DFT results

Hf₂InRbO₆ (I-42m, no. 121), at p = 4 GPa; AM05; computed band-gap energy: 1.60 eV
beta-Sn; PW91; D(E) averaged from about 0.4 eV below to about 0.4 eV above EF: 0.509 states/eV per atom
Fe₂Pd₃Co (Amm2, no. 38); GGA-PBE; net magnetization: 1.45 μB/atom
ScGe₂NbO₆ (Amm2, no. 38), (001) plane strained biaxially by -3%; GGA-PBEsol; strain energy: 15.80 meV per atom; average of the two in-plane principal stresses (tension taken as positive): -6.372 GPa
Nb6AlSb (Pm-3); PET-MAD-S 1.6 (machine-learned potential); average volume per atom: 18.1 Å^3/atom
Si; GGA-PBEsol; Voigt-Reuss-Hill Poisson ratio ν_VRH: 0.230; Vickers hardness (empirical model): 9.316 GPa; longitudinal sound velocity vl (polycrystalline): 8.700 km/s; isotropic aggregate VS: 5.150 km/s; Debye temperature derived from elastic moduli: 625.2 K; vs observed: Poisson's ratio 0.279, microindentation hardness 1150 kgf/mm², or 11.28 GPa, longitudinal speed of sound 9.05 km/s, transverse speed of sound 5420 m/s (average value), Debye temperature 645 K (cubic, single crystal)
In₂CuAgSe₄ (I-4, no. 82); PBE+D3(BJ) (remark: doubtful: it includes the strain energy of another functional's geometry); enthalpy of formation: -0.36 eV per atom
NbAs (I4₁md, no. 109); GGA-PBE; C44: 86.89 GPa; Voigt-Reuss-Hill Poisson ratio ν_VRH: 0.269; longitudinal sound velocity vl (polycrystalline): 5.983 km/s; isotropic aggregate VS: 3.366 km/s; Debye temperature derived from elastic moduli: 427.9 K; vs observed: Debye temperature 450 K (Weyl semimetal phase, single crystal, calorimetric, thermal relaxation calorimetry)
GaN; GW (G0W0 from PBE); computed band-gap energy: 2.62 eV; vs observed: band gap 3.3 eV (298 K)
zinc-blende NbN; revPBE; D(E) averaged from about 0.2 eV below to about 0.2 eV above EF: 0.727 states/eV per atom; average Fermi velocity: 3.597 10⁵ m/s; energy relative to wurtzite: 40.94 meV per atom
Ba5Cl2Br8 (P4/n); PET-OMAD-S (machine-learned potential); enthalpy of formation: -2.41 eV per atom
ordered Sn₀.₅Si₀.₅O₂ (Cmmm, no. 65), (001) plane strained biaxially by +1.6%; WC; computed band-gap energy: 1.88 eV
Ca2MnF6 (Cmce); r2SCAN meta-GGA; net magnetization: 0.00 μB/atom
ordered YTa₀.₅Nb₀.₅O₄ (C2, no. 5), (010) plane strained biaxially by -2.4%; GGA-PBE; computed band-gap energy: 3.61 eV
Cd₂PI (R3m, no. 160), (0001) plane strained biaxially by -1.5%; PET-OMat-S+D3(BJ) (machine-learned potential); strain energy: 4.258 meV per atom; average of the two in-plane principal stresses (tension taken as positive): -1.487 GPa
Ca2MnMoO6 (R-3m); PBE+U; average volume per atom: 13.1 Å^3/atom
GaLiCs₂H₄F₂ (C2/m, no. 12), uniaxially strained by -2% along [001]; PET-MAD-S 1.6 (machine-learned potential); strain energy: 1.196 meV per atom; tension-positive uniaxial stress: -1.167 GPa
KLaO2 (R-3m); SevenNet-0+D3(BJ) (machine-learned potential) (remark: without LO-TO splitting); highest Γ-point phonon frequency: 410 1/cm
ordered Ga₀.₇₅Al₀.₂₅N (P3m1, no. 156), (0001) biaxial strain, ε∥ = +3%, ε⊥ = 0; GGA-PBEsol; strain energy: 28.17 meV per atom; average of the two in-plane principal stresses (tension taken as positive): 12.63 GPa
BN (P-6m2, no. 187), at p = 2 GPa; vdW-DF-cx; computed direct gap Eg,dir: 4.305 eV; vs observed: BN (hexagonal (h-BN), P63/mmc): smallest direct gap 6.4 eV (film, 300 K, photocurrent spectroscopy)
CsSb2Se4 (P-1), +2% biaxial strain in the (001) plane; PBE+D3(BJ); average volume per atom: 31.1 Å^3/atom
MoTiS₂Se₂ (P3m1, no. 156); PBE+D3(BJ); ρ_calc: 5.340 g/cm3; nearest-neighbor distance averaged over all atoms: 2.452 angstrom; a-axis length: 3.286 angstrom; c lattice constant: 12.17 angstrom; Ti-site bond length averaged over the 6 nearest neighbours: 2.472 angstrom
ordered ZnSe₀.₅Te₀.₅ (P-4m2, no. 115); RPBE; average volume per atom: 27.4 Å^3/atom
NbBiSr₂O₆ (P4/mmm, no. 123); GGA-PBE; average volume per atom: 15.6 Å^3/atom